We ran EAM (force field) on monoclinic Pt₂Ni₂Pd in Cm and found that its cell volume per atom is 13.2 Å3/atom. When ZrCuInBi in P4/nmm is calculated with MACE-MPA-0 (machine-learned potential), the cell volume per atom is 21.6 Å3/atom. We ran DFT-PBEsol on tetragonal LaYV₂O₈ in I4̄m2 and found that its cell volume per atom is 14.0 Å3/atom. When rhombohedral ordered Zr₀.₅Ti₀.₅Ge in R3̄m is calculated with PET-OMAD-S (machine-learned potential), the cell volume per atom is 18.2 Å3/atom. We ran PET-MAD-S 1.6 (machine-learned potential) on ferroelectric lithium tantalate in R3c and found that its cell volume per atom is 10.5 Å3/atom. In the lab, it shows a volume of 10.56 Å³/atom (diffraction). When Mg4ZnO5 in C2/m is calculated with SevenNet-l3i5+D3(BJ) (machine-learned potential), the cell volume per atom is 9.4 Å3/atom. We ran DFT-PBE on tetragonal ordered ZnTe₀.₅Se₀.₅ in P4̄m2 and found that its cell volume per atom is 26.5 Å3/atom. When cubic NbNiSi in F4̄3m is calculated with DFT-PBEsol, the cell volume per atom is 14.7 Å3/atom. We ran SevenNet-l3i5 (machine-learned potential) on CuPt-ordered Ga2AsSb in R3m and found that its cell volume per atom is 26.5 Å3/atom. When Ni2PdSb4 in C2/m is calculated with WC, the cell volume per atom is 19.8 Å3/atom. When monoclinic ordered ScTa₀.₅Nb₀.₅O₄ in Cm is calculated with DFT-PBEsol, the cell volume per atom is 13.6 Å3/atom. We ran GFN1-xTB (tight binding) on zinc-blende gallium arsenide and found that its cell volume per atom is 24.1 Å3/atom. As measured, it has a volume of 22.59 Å³/atom (diffraction). When tetragonal ordered Sr₀.₅Ca₀.₅TiO₃ in I4̄2m is calculated with DFT-PBEsol, the cell volume per atom is 11.4 Å3/atom. We ran CHGNet 0.3.0 (machine-learned potential) on orthorhombic chromium arsenide (CrAs) in Pnma and found that its cell volume per atom is 15.3 Å3/atom. As measured, it has a volume of 15.57 Å³/atom (diffraction). We ran SevenNet-0 (machine-learned potential) on anatase HfO2 in I41/amd and found that its cell volume per atom is 14.2 Å3/atom. Measurements on HfO2 (P21/c) find a volume of 11.53 Å³/atom (diffraction). We ran DFT-PBE on NbC in P63/mmc and found that its cell volume per atom is 13.2 Å3/atom. Experiment gives NbC (Fm-3m) a volume of 11.16 Å³/atom (diffraction). When tetragonal KLiTiN₂ in P4̄m2 is calculated with PET-OMat-S (machine-learned potential), the cell volume per atom is 15.6 Å3/atom. When monoclinic ordered WS₀.₅Se₁.₅ in C2/m is calculated with PBE+D3(BJ), the cell volume per atom is 19.3 Å3/atom. When rhombohedral ordered In₀.₄Ga₀.₂Al₀.₄Sb in R3m is calculated with PET-OMat-S (machine-learned potential), the cell volume per atom is 32.6 Å3/atom. We ran SevenNet-0 (machine-learned potential) on GdY5 in Pm and found that its cell volume per atom is 32.6 Å3/atom. We ran DFT-PBE on Fe2O3 in R-3c and found that its cell volume per atom is 8.9 Å3/atom. Experiment gives it a volume of 10.06 Å³/atom (diffraction). We ran DFT-r2SCAN on rock-salt zirconium nitride and found that its cell volume per atom is 12.1 Å3/atom. In experiments on ZrN (Fm-3m), the volume is 11.99 Å³/atom (diffraction). We ran DFT-PBE on WMo3 in R-3m and found that its cell volume per atom is 15.9 Å3/atom. When monoclinic Bi₃SbTe₆ in Cm is calculated with PET-OMAD-S+D3(BJ) (machine-learned potential), the cell volume per atom is 31.1 Å3/atom.